Calculated properties

Within PBEsol, MnFe5Ni [R3m] (remark: doubtful) is found to have an a-axis length of 2.425 Å, a unit-cell edge length c of 41.91 Å, a density of 9.165 g/cm^3 and a mean nearest-neighbour distance of 2.418 Å. CrIr3 [Pm-3m] (+2.25% shear strain between [110] and [001]) was studied in AM05, where its magnetization M equals 0.28 Bohr magnetons per atom. Sr4Zr3O10 [I4/mmm] (uniaxial strain ε = +1% along [110]) was studied in r²SCAN, where its theoretical lowest direct band-gap energy E_dir equals 3.992 eV. L10 FeNi [P4/mmm] (pressurized to 8 GPa) was studied in SevenNet-0 (machine-learned potential), where its atomic volume equals 10.5 Å³ per atom. As measured, FeNi (P4/mmm) at ambient pressure has a volume of 11.49 Å³/atom (diffraction). Within HSE06+D3, face-centered cubic argon is found to have a theoretical lowest direct band-gap energy E_dir of 10.20 eV. When Ar (Fm-3m) is measured, the band gap is 14.2 eV (exciton series limit in absorption and reflection). Ta2HfGe3C6 [P3m1] was studied in LDA (remark: doubtful: it includes the strain energy of another functional's geometry), where its formation energy from the elements equals 0.31 eV per atom. Within optB88-vdW, Ba2SrCaSe3S [C2/m] (C2/m ordering, 50% unlike pairs) (remark: doubtful: it includes the strain energy of another functional's geometry) is found to have an energy relative to the Pm ordering of 10.13 meV/atom. Within HSE06, GeIn2Te4 [I-4] is found to have a theoretical band gap of 1.08 eV. CH8N4O4Se [P-1] (lattice parameters set to CH8N4O4S values) was studied in HSEsol, where its theoretical band gap equals 5.99 eV. cubic Laves phase HfW2 was studied in rVV10+SOC, where its atomic volume equals 18.7 Å³ per atom. In the lab, HfW2 (Fd-3m) shows a volume of 18.28 Å³/atom (diffraction). Sr3Au2Zn2As4 [P-3m1] was studied in TM, where its near-Fermi-level density of states (DOS, window half-width ≈ 0.4 eV) equals 0.108 states/eV per atom. Within LDA, YFeB [P4/nmm] (remark: doubtful) is found to have a formation energy from the elements of -0.47 eV per atom. Within r²SCAN, W2Ru5Ni [Amm2] (-1% biaxial strain in the (001) plane) is found to have a theoretical band gap of 0.00 eV. Mn2PdNiSb2 [R3m] (+1% equibiaxial strain in (0001)) was studied in LDA, where its magnetization M equals 1.34 Bohr magnetons per atom. Within v2-sregTM, Hf3Mn4Al [R-3m] is found to have a near-Fermi-level density of states (DOS, window half-width ≈ 0.2 eV) of 0.776 states/eV per atom, a spin polarisation of the electronic states near the Fermi level of -86.60 % and a max. atomic spin moment ms of 2.213 Bohr magnetons. Within HSE06, Ca6Mg2CN [P4/mmm] (at 1 GPa) is found to have a near-Fermi-level density of states (DOS, window half-width ≈ 0.2 eV) of 0.660 states/eV per atom. silicon diselenide [P-3m1] (+2.25% (0001) biaxial strain, out-of-plane dimension fixed) was studied in r2SCAN+rVV10, where its conduction-band effective mass equals 0.33 m0. Ca3NiVO6 [R-3c] was studied in mTASK, where its magnetization M equals 0.27 Bohr magnetons per atom. Within HSE06, Zr3TaC2 [P-3m1] is found to have a theoretical band gap of 0.00 eV. Within r2SCAN+D3(BJ), LiAuF2 [R-3m] (remark: doubtful: it includes the strain energy of another functional's geometry) is found to have a formation energy from the elements of -1.96 eV per atom. MgGeTeO6 [P312] was studied in HSE06, where its theoretical band gap equals 4.67 eV. V2NiAl2B2 [Cmmm] was studied in RPA@r2SCAN (remark: doubtful: it includes the strain energy of another functional's geometry), where its formation energy from the elements equals -0.59 eV per atom. CaLa2SnO6 [R-3] was studied in SCAN, where its conduction-band effective mass equals 0.62 m0. La4AsSe3 [R-3m] was studied in PET-OMat-S (machine-learned potential), where its incompressibility equals 66 GPa. Within r²SCAN, CoRuAl6 [R3m] is found to have a near-Fermi-level density of states (DOS, window half-width ≈ 0.2 eV) of 0.471 states/eV per atom, a spin polarisation of the electronic states near the Fermi level of -24.92 % and a max. atomic spin moment ms of 1.672 Bohr magnetons. CFC-13 [Cmc21] (pressurized to 4 GPa) was studied in HSE06+D3, where its theoretical lowest direct band-gap energy E_dir equals 8.810 eV. Within r2SCAN+D3(BJ), WMoSSe3 [Pm] (uniaxial strain ε = +0.8% along [010]) is found to have an atomic volume of 20.0 Å³ per atom. CrPt3 [I4/mmm] was studied in r²SCAN, where its atomic volume equals 14.9 Å³ per atom. As measured, CrPt3 (Pm-3m) has a volume of 14.52 Å³/atom (diffraction). TaCo2Ni [I-4m2] (under +3% shear between [100] and [001]) was studied in WC, where its near-Fermi-level density of states (DOS, window half-width ≈ 0.2 eV) equals 0.873 states/eV per atom, its Fermi-surface average of vF equals 2.235 10⁵ m/s, its spin polarisation of the electronic states near the Fermi level equals -50.98 % and its max. atomic spin moment ms equals 0.925 Bohr magnetons. Within HSE06, ZrPd [P4/nmm] is found to have a lowest optical-branch frequency at the BZ center (negative for an imaginary mode) of 109.1 cm^-1. Within BEEF-vdW, Sc2Pd9Ga [P4/mmm] is found to have a formation energy from the elements of -0.71 eV per atom. Within r²SCAN, sigma-phase Ta2Al (+1.2% equibiaxial strain in (110)) is found to have a near-Fermi-level density of states (DOS, window half-width ≈ 0.4 eV) of 0.583 states/eV per atom, a strain energy per atom of 5.380 meV/atom and a mean in-plane stress σ∥ (positive = tensile) of 4.133 GPa.